Compound & Symmetry & Case & Theory & Remark & Result & experiment \\
\hline
AuGaSeTe & R3m & - & DFT (PBEsol) & - & lattice parameter a 4.308 Å; c lattice constant 20.39 Å; ρ_calc 7.194 g/cm³; average nearest-neighbor distance 2.508 Å; separation of the closest pair of atoms 2.389 Å & - \\
rammelsbergite (NiAs2) & Pnnm & Co substituting for Ni, 1 in 8 & DFT (PBEsol) & - & substitution energy E_sub -0.22 eV & - \\
W2Mo & Fmmm & (010) surface, 6.7 Å film & DFT (PBEsol) & - & average nearest-neighbor distance 2.663 Å; distance between the top and bottom atomic planes of the slab 4.300 Å; separation of the closest pair of atoms 2.661 Å & - \\
B2 CoFe & Pm3̄m & - & DFT (LDA) & - & D(E) averaged from about 0.2 eV below to about 0.2 eV above EF 0.896 states/eV per atom; ⟨vF⟩ 3.245 10⁵ m/s; spin polarisation in the vicinity of the Fermi level -62.98 %; largest local magnetic moment (spin contribution) 2.676 μB & ordered moment = 3 μB (CuZn type, for Fe, ordered state) \\
orthorhombic magnesium germanium nitride (100) & Pna2₁ & t_film = 13.7 Å & HSE06@PBE & - & calculated direct band gap 2.738 eV & MgGeN2 (Pna21): band gap = 4.28 eV (film, optical transmittance) \\
1T-stannic selenide & - & In(Sn), site fraction 1/9 & PBE+D3(BJ) & - & lattice parameter a 3.867 Å; c lattice constant 5.836 Å; mean dopant-site bond length (CN = 6) 2.770 Å; relative variation of the volume per atom -1.347 % & - \\
BaCr2As2 & I4/mmm & - & DFT (PBEsol) & not the ground state & D(E) averaged from about 0.2 eV below to about 0.2 eV above EF 0.812 states/eV per atom; spin polarisation in the vicinity of the Fermi level -8.63 %; largest local magnetic moment (spin contribution) 2.028 μB & ordered moment = 1.88 μB (ThCr2Si2 type tetragonal, for Cr, 2 K, powder neutron diffraction) \\
Al₃As₂P & P3m1 & - & PBE+D3(BJ) & doubtful: it includes the strain energy of another functional's geometry & formation enthalpy -0.46 eV/atom & - \\
ordered Ge₀.₅Sn₀.₅O₂ & Cmmm & N(O) (next to 2 Ge and 1 Sn), site fraction 1/16 & DFT (PBEsol) & doubtful & largest local magnetic moment (spin contribution) 0.586 μB & - \\
ordered Sc₀.₆In₀.₂Al₀.₂N & Imm2 & - & DFT (PBE) & - & calculated largest Eg near the Fermi energy 0.841 eV; calculated highest occupied to lowest unoccupied eigenvalue gap 0.841 eV & - \\
CN₂TiW₂ (112̄0) & P6̄m2 & t_film = 8.6 Å & PET-MAD-S 1.6 (machine-learned potential) & - & E_surf 3.34 J/m² & - \\
CdMg₅O₆ & C2/m & neutral Cd(Mg) (site 2 of 3), pure-element reservoirs, 36-atom supercell & LAK & doubtful: it includes the strain energy of another functional's geometry & E_form 3.74 eV & - \\
CdZnTe2 & P3m1 & Al substituting for Zn (site 3 of 3), 1 in 9 & DFT (r2SCAN) & - & lattice parameter a 4.497 Å; c lattice constant 22.05 Å; mean dopant-site bond length (CN = 4) 2.726 Å; relative variation of the volume per atom 1.041 % & - \\
ordered W₀.₅Mo₀.₅O₃ & Pm & atomically thin sheet, 2L & DFT (LDA) & doubtful & ionisation energy 7.98 eV & - \\
ordered Sc₀.₅Ga₀.₅N (101̄0) & R3̄m & t_film = 3.6 Å & DFT (PBEsol) & - & ionisation energy 4.48 eV & - \\
vanadium(IV) fluoride & - & atomically thin sheet & DFT (LDA) & - & geometric thickness (center to center of the outermost atoms) 3.142 Å & - \\
Ti2Cl3Br3 & R3 & sheet, 2 layers & r²SCAN+D3(BJ)-ATM & - & largest local magnetic moment (spin contribution) 0.816 μB & - \\
AlCdInO₄ (112̄0) & R3m & t_film = 5.0 Å & DFT (PBE) & - & E_surf 0.90 J/m² & - \\
ordered Mg₀.₅Zn₀.₅O (010) & C2/m & t_film = 7.5 Å & RPBE & - & ionisation energy 4.19 eV & - \\
HfZrTi2Si3Ge & Pm & - & DFT (r2SCAN) & - & volume 16.4 Å^3/atom & - \\
KSn2Cl5 & Fmmm & Rb substituting for K, 1 in 4 & B3LYP & - & calculated largest Eg near the Fermi energy 4.353 eV; calculated highest occupied to lowest unoccupied eigenvalue gap 4.353 eV & - \\
ordered Zr₀.₂₅Ti₀.₇₅N (110) & P4/mmm & t_film = 10.8 Å & MACE-MPA-0 (machine-learned potential) & - & E_surf 1.23 J/m² & - \\
ordered In₀.₂₅Ga₀.₇₅N & Pc & C(N) (site 4 of 4), 6.25% C doping & DFT (PBE) & - & lattice parameter a 6.353 Å; unit-cell parameter b 5.741 Å; c lattice constant 6.319 Å; mean dopant-site bond length (CN = 4) 2.039 Å; relative variation of the volume per atom 0.645 % & - \\
ordered In₀.₄Ga₀.₆N & Cm & neutral V(N) (site 2 of 5), supercell of 30 atoms & DFT (PBEsol) & doubtful: it relaxed to a cell whose proportions differ from the given one's by over 8% & calculated largest Eg near the Fermi energy 0.594 eV; calculated highest occupied to lowest unoccupied eigenvalue gap 0.000 eV & In0.4Ga0.6N (alloy, P63mc): band gap = 2.05 eV (film, optical transmission) \\